First-principles data

| compound | space group | system | method | remark | result | measured |
|---|---|---|---|---|---|---|
| tetragonal AgInCl4 (silver indium chloride) | I-4, #82 | cell parameters taken from NaInCl4 | HSE06 | doubtful: it relaxed to a cell whose proportions differ from the given one's by over 8% | calculated smallest direct gap 3.954 eV | - |
| Sc2In2AlN5 | R-3m | at 4.5 GPa | PBE0 | - | calculated smallest direct gap 3.839 eV | - |
| InGaO3 | Cmc21 | +1.5% uniaxial strain along [100], other dimensions held | r²SCAN+D3(BJ) | - | calculated smallest direct gap 2.252 eV | unstrained InGaO3 (β-Ga2O3 type, C2/m): band gap = 3.3 eV (approximate) |
| rhombohedral KMgZnBO$_{3}$Br$_{2}$ | R3, no. 146 | - | mBEEF | - | calculated smallest direct gap 5.064 eV | - |
| orthorhombic Al$_{3}$NPAs | Imm2, no. 44 | at a pressure of 7.5 GPa | HSE06 | - | calculated smallest direct gap 1.366 eV | - |
| MgCu2GeSeTe3 | Cm | - | HSE06 | - | calculated smallest direct gap 1.016 eV; hole mass (harmonic mean over directions) 0.278 m_e | - |
| HgO | P3221 | +1.5% biaxial strain in the (11-20) plane | HSE12s | - | calculated smallest direct gap 2.898 eV | - |
| tetragonal Li$_{2}$LaAlO$_{4}$ | I-42m, no. 121 | (110)-plane biaxial strain: +1.6% | HSE06 | - | calculated smallest direct gap 6.660 eV | - |
| tetragonal Ga$_{3}$AlP$_{4}$ | P-4m2, no. 115 | (001)-plane biaxial strain: -1.5% | HSE06 | - | calculated smallest direct gap 2.357 eV | - |
| monoclinic BaPbBiTaO$_{6}$ | Cm, no. 8 | - | LDA | - | calculated smallest direct gap 2.274 eV | - |
| tetragonal ZnPbP$_{2}$ | P-4m2, no. 115 | at the lattice parameters of ZnSnP$_{2}$ | LC-ωPBE | doubtful | calculated smallest direct gap 4.856 eV | - |
| tetragonal BaWO$_{4}$ | - | - | GW (G₀W₀@r²SCAN) | - | calculated smallest direct gap 7.290 eV | - |
| Ba2Zn2OSe2F2 | I4/mmm | - | PBEsol | - | calculated smallest direct gap 1.709 eV | - |
| tetragonal Al$_{2}$PSb | P-4m2, no. 115 | (110)-plane biaxial strain: +2% | GLLB-SC | - | calculated smallest direct gap 1.266 eV | - |
| monoclinic RbNaMgO$_{2}$ | C2/c, no. 15 | (001)-plane biaxial strain: -1.5% | GW (G₀W₀@HSE06) | - | calculated smallest direct gap 5.559 eV | - |
| β-GaSe | P63/mmc | started as P63/mmc | HSE06+D3(BJ) | - | calculated smallest direct gap 1.889 eV | smallest direct gap = 1.97 eV (powder, diffuse reflectance) |
| Be2SSe | P-4m2 | +0.8% uniaxial strain along [110] | HSE06 | - | calculated smallest direct gap 3.624 eV | - |
| tetragonal Ga$_{2}$GeSe | I-42d, no. 122 | - | HSE06 | - | calculated smallest direct gap 1.199 eV | - |
| monoclinic C$_{2}$HgN$_{2}$S$_{2}$ | P2$_{1}$/c, no. 14 | - | HSE12s | - | calculated smallest direct gap 3.760 eV | - |
| rhombohedral Ir$_{4}$Sb$_{4}$Se$_{3}$S | R3, no. 146 | - | M06 | - | calculated smallest direct gap 2.986 eV | - |
| rhombohedral Mg$_{2}$In$_{3}$GaO$_{8}$ | R-3m, no. 166 | (11-20)-plane biaxial strain: -1.2% | HSEsol+SOC | - | calculated smallest direct gap 3.599 eV | - |
| tetragonal Mg$_{2}$SnSiN$_{4}$ | I-4, no. 82 | - | HSE06 | - | calculated smallest direct gap 3.713 eV | - |
| trigonal CsAgSnCl$_{6}$ | P312, no. 149 | shear strain of +6.75% between the [11-20] and [1-100] directions | HSE06 | - | calculated smallest direct gap 3.301 eV | - |
| BaPbTi2O6 | Pmm2 | - | HSE06 | - | calculated smallest direct gap 3.606 eV | - |